Simulation summary

cubic Ag3Ba4Ge20 (#223) by r2SCAN0 → volume per atom 24 Å³ per atom [experimental value: volume 23.59 Å³/atom (diffraction)]
Heusler Pd2TiSn (Fm-3m) by revPBE+D3 → lattice parameter a 6.343 angstrom [experimental value: a = 6.335 Å (cubic MnCu2Al-type full Heusler, 300 K, powder XRD)]
PbBi2S4 (Pnma) by RPBE (remark: it relaxed far from the starting structure) → bulk elastic modulus 19 GPa [experimental value: bulk modulus 43.9 GPa (galenobismutite, single crystal, single-crystal X-ray diffraction)]
CGeV2 MAX phase by vdW-DF3-opt2 → bulk elastic modulus 188 GPa [experimental value: bulk modulus 165 GPa (MAX phase)]
LBO (B3LiO5) by vdW-DF2 → volume per atom 9 Å³ per atom [experimental value: volume 8.98 Å³/atom (123 K, diffraction)]
grossular (Al2Ca3O12Si3) by DFT-HSE06 → calculated minimum direct energy gap 7.06 eV
orthorhombic Cd2O4Sn, on the r2SCAN structure by PBE0 → calculated band-gap energy 2.7 eV
2H-SZn by revPBE → lattice parameter a 3.881 angstrom, lattice constant c 6.358 angstrom [experimental value: a = 3.811, c = 6.234 Å (wurtzite, from (10-10) surface unit mesh, LEED intensity analysis)]
CoP3 skutterudite by PBE0 → volume per atom 14 Å³ per atom [experimental value: volume 14.33 Å³/atom (diffraction)]
orthorhombic KO10V4 (#63) by DFT-HSE06 → lattice parameter a 3.620 angstrom, lattice constant b 11.449 angstrom, lattice constant c 19.437 angstrom [experimental value: a = 3.678, b = 11.612, c = 18.633 Å (diffraction, on the paper's own axes)]
rutile F2Zn by revPBE (remark: of the electrons alone, at long wavelengths) → refractive index n 1.59, birefringence Δn 0.0366 [experimental value: refractive index 1.497 (rutile, single crystal)]
CY2 electride by DFT-PBE → lattice constant c 18.395 angstrom [experimental value: a = 3.617, c = 17.96 Å (anti-CdCl2 type)]
Li2SiO3 (Cmc21) by DFT-PBEsol → lattice parameter a 9.386 angstrom, lattice constant b 5.383 angstrom [experimental value: a = 9.394, b = 5.404, c = 4.649 Å (298 K, diffraction, on the paper's own axes)]
tetragonal CsAuCl3 perovskite (I4/mmm) by B3LYP → heat of formation -1.2 eV per atom
monoclinic CoP2 (#14) by DFT-HSE06 → calculated band-gap energy 0.6 eV [experimental value: band gap 0.34 eV (powder, temperature dependence of resistivity)]
CsTmCdTe3 (Cmcm) by AM05 (remark: 4f levels left out) → calculated band-gap energy 1.5 eV [experimental value: band gap 2.01 eV (orthorhombic)]
MnAl2O4 spinel (Fd-3m) by HSEsol → heat of formation -2.9 eV per atom [experimental value: formation enthalpy -501.4 kcal/mol, or -3.106 eV/atom (spinel, 298 K)]
monoclinic InRbS2 (#15) by vdW-DF3-opt2 → volume per atom 29 Å³ per atom [experimental value: volume 29.33 Å³/atom (diffraction)]
hexagonal Laves phase Fe2Sc (#194) by revPBE+D3 → heat of formation -0.3 eV per atom
β-pyrochlore KO6Os2 by r2SCAN0 → heat of formation -1.2 eV per atom
monoclinic Hg3Se4Tl2 (#15) by DFT-PBEsol → heat of formation -0.2 eV per atom
tetragonal FeTe (#129) by vdW-DF2 → heat of formation 0.0 eV per atom
C-type O3Sc2 by AM05 → C33 277 GPa, C44 88.2 GPa, C66 88.2 GPa
orthorhombic Ba2InTe5Y (#36), on the r2SCAN+rVV10 structure by LAK → calculated minimum direct energy gap 1.29 eV [experimental value: band gap 1.36 eV (powder, diffuse reflectance)]
BeAlSiO4(OH) (P21/c) by PBE0 → bulk elastic modulus 157 GPa [experimental value: bulk modulus 159 GPa (euclase, single crystal, isothermal, pressure derivative assumed 4, static compression)]
perovskite O3PrSc by optB88-vdW → lattice parameter a 5.827 angstrom, lattice constant b 8.063 angstrom, lattice constant c 5.626 angstrom [experimental value: a = 5.78, b = 8.025, c = 5.608 Å (diffraction, on the paper's own axes)]
B11 AgZr (#129) by DFT-r2SCAN → atomisation energy per atom 4.40 eV per atom
monoclinic B5CdK3O10 (#14) by PBE0 (remark: it relaxed far from the starting structure) → calculated minimum direct energy gap 6.26 eV
hexagonal Mn3Sn (#194) by PBE+D3 → volume per atom 14 Å³ per atom [experimental value: volume 15.77 Å³/atom (diffraction)]
tetragonal AgTi2 (#139) by r2SCAN-L → heat of formation 0.0 eV per atom [experimental value: formation enthalpy -6.901 kJ/mol, or -0.02384 eV/atom (powder, direct synthesis calorimetry)]
TaCl4 (C2/m) by B3LYP → lattice parameter a 19.264 angstrom, lattice constant b 6.903 angstrom, lattice constant c 12.430 angstrom, β 130.46 degrees [experimental value: a = 11.898, b = 6.775, c = 8.145 Å (diffraction cell quoted from ICSD 402406, on the paper's own axes)]
hexagonal AuGeY (#186) by PBE0 → Debye temp. 296 K [experimental value: Debye temperature 289 K (calorimetric, T^3 term of the low-temperature specific heat)]